Simulation summary

Compound & Symmetry & Case & Theory & Cell volume per atom [Å³ per atom] & expt. \\
\hline
rhombohedral elemental antimony & R-3m & under biaxial strain of -1% in the (0001) plane & PBE & 32.3 & unstrained Sb (R-3m): volume = 29.96 Å³/atom (4 K, diffraction) \\
spinel Y2CdSe4 & Fd-3m & - & PBEsol & 28.0 & - \\
Ga$_2$Al$_2$PAs$_3$ & R3m & - & MACE-MPA-0 (machine-learned potential) & 22.8 & - \\
ZnMgSe$_2$ & P6$_3$mc & - & PBE & 25.3 & - \\
ScIn3O6 & R3 & - & PET-OMat-S (machine-learned potential) & 13.0 & - \\
Ge$_{11}$Si & Cm & under biaxial strain of -0.5% in the (010) plane & PET-OMAD-S (machine-learned potential) & 22.4 & - \\
θ-tantalum mononitride & - & - & AM05 & 10.6 & volume = 10.78 Å³/atom (diffraction) \\
RbLiH2 & P4/mmm & - & PBE & 19.9 & - \\
CaF2 & P42/mnm & +3.6% biaxial strain in the (001) plane & PBE & 17.2 & unstrained CaF2 (Fm-3m): volume = 13.58 Å³/atom (diffraction) \\
Zn$_3$Cd$_3$S$_5$Se & P3m1 & +1% strain applied along the [11-20] axis & PBEsol & 22.5 & - \\
MoHfTi$_2$C$_4$ & C2/m & +2.4% strain applied along the [010] axis & PBEsol & 10.6 & - \\
Al$_2$Ta$_5$C$_3$ & R-3m & - & MACE-MPA-0 (machine-learned potential) & 13.6 & - \\
PtCo$_2$RuSi$_8$ & P4/mmm & - & PBE & 14.2 & - \\
In$_8$P$_3$As$_5$ & Pm & ordered Pm structure with 54% unlike-atom pairs & MACE-MPA-0 (machine-learned potential) & 28.5 & - \\
carbon dioxide & P3$_1$21 & - & PBEsol+D3 & 7.1 & CO2 (Pa-3): volume = 14.82 Å³/atom (150 K, diffraction) \\
CdCaS$_2$O$_8$ & Amm2 & -1.2% strain applied along the [100] axis & PBEsol & 12.3 & - \\